Calculated properties

PBEsol run on Hg₂SSe (P3m1) finished: volume = 27 Å³ per atom
CHGNet 0.3.0 (machine-learned potential) run on Nb (niobium) finished: volume = 18 Å³ per atom [measured: volume = 17.98 Å³/atom (diffraction)]